Calculated properties

We ran hybrid DFT (HSE06) on Al₂C₄Ti₃V₃ in P3̄m1 and found that its theoretical band gap is 0.0 eV.
We ran HSE06+D3(BJ) on Al₂HfN₂ in R3̄m and found that its volume is 11 Å³/atom.
We ran hybrid DFT (HSE06) on ScCo3B in Pm-3m (remark: doubtful) and found that its formation energy is -0.3 eV/atom.
When NbNiV₂ in P4/mmm is calculated with DFT (r2SCAN), the density of states within about 0.2 eV of the Fermi level is 1.388 states/eV per atom and the mean Fermi velocity is 2.438 10⁵ m/s.
We ran DFT (r2SCAN) on CoO₂Pd delafossite (sheared by +1.2% between the [112̄0] and [11̄00] axes) and found that its electron-phonon coupling constant λ is 0.061 and its electrons' mean free path at 300 K is 49.26 nm.
When NO₂TiY in I2₁2₁2₁ is calculated with HLE17, the theoretical smallest direct gap is 1.714 eV.
We ran hybrid DFT (HSE06) on CLaN₂O₂Y in P3m1 (at p = 20 GPa) and found that its theoretical band gap is 5.2 eV.
We ran DFT (LDA) on Rb2YSbTe4 in P2/m (on the lattice of K2YSbTe4) and found that its theoretical smallest direct gap is 1.259 eV.
When Mg₅STe₄ in I4̄m2 is calculated with hybrid DFT (HSE06), the theoretical smallest direct gap is 3.011 eV.
We ran DFT (r2SCAN) on La₄N₂Te₃ in C2/c and found that its lowest optical phonon at the zone centre (negative if imaginary) is 54.37 cm⁻¹.
Measurements on unstrained AlCu2Ti (Fm-3m) find a volume of 13.66 Å³/atom (diffraction). When Heusler AlCu₂Ti (+1% (110) biaxial strain) is calculated with r²SCAN-L, the volume is 14 Å³/atom.
We ran DFT (r2SCAN) on Ba₃S₂Se₄Sr₃ in C2 and found that its lattice constant a is 7.823 Å, its lattice constant b is 13.57 Å, its lattice constant c is 7.820 Å, its density is 4.478 g/cm³, its mean distance to the nearest neighbour is 3.139 Å and its β of the conventional cell is 109.5 °.